{"formula": "fcc ruthenium metal", "xc": "PBEsol", "c44 [GPa]": 265.5, "ν (Hill average)": 0.257, "longitudinal wave velocity of the polycrystalline aggregate [km/s]": 6.976, "transverse wave speed c_T in a polycrystalline solid [km/s]": 3.989, "elastic Debye temperature θ_D [K]": 556.0, "lab value": "Ru (P63/mmc): Debye temperature = 555 K (compiled low-temperature limit); Ru (hcp, P63/mmc): Poisson's ratio = 0.25 (298 K, annealed), longitudinal speed of sound = 6.53 km/s (293 K), transverse speed of sound = 3740 m/s, or 3.74 km/s"}